Calculated properties

Calculations on K₂SiO₃ (space group Cmcm) with DFT-PBEsol yield a V/N of 14.0 Å^3/atom. When K2SiO3 (P21/c) is measured, the volume is 16.80 Å³/atom (diffraction).

With DFT-PBEsol, we obtain for the (010) surface of PdPtTe2 (space group P21/m) (4.0 Å film) a surface energy of 0.68 J/m2.

Calculations on the point defect Si_P (next to 4 In) in In₃AlP₂As₂ (space group Pmm2) (1 in 8) with DFT-r2SCAN yield a unit cell dimension a of 4.153 angstrom, a unit cell dimension b of 8.369 angstrom, a lattice constant c of 5.908 angstrom, an average distance from the dopant site to its 4 nearest neighbors of 2.552 angstrom and a change in average atomic volume of 0.472 %.

With SCAN, we obtain for ordered Zn₀.₇₅Cd₀.₂₅O (space group P-43m) a m_h* (harmonic average over directions) of 0.371 m₀.

Calculations on Mn substituting for Si in beta-tin Si (space group I41/amd) (1 in 32) with DFT-PBEsol yield a N(E) within ~0.4 eV of E_F of 0.385 states/eV per atom, a DOS spin polarization near E_F of -9.14 %, a net magnetic moment of the simulation cell (spin only) of 2.321 μ_B and a maximum local spin moment of 2.355 μ_B.

With DFT (LDA), we obtain for a 2D sheet of SnGe₃S₂Se₂ (space group Pm) (2 layers) (remark: doubtful) an ionization energy of 5.12 eV.

Calculations on the (11-20) facet of delafossite CuGaO₂ (space group R-3m) (8.9 Å film) with B3LYP+D3(BJ) yield an EA of 3.20 eV.

Calculations on a 2D sheet of TiZr₂S₆ with DFT-PBEsol yield an average distance from each atom to its closest neighbor of 2.471 angstrom, a vertical height h between the lowest and highest atoms of 2.967 angstrom, a unit cell dimension a of 3.549 angstrom, a unit cell dimension b of 18.41 angstrom and an average distance between Zr and its 6 nearest neighbours of 2.537 angstrom.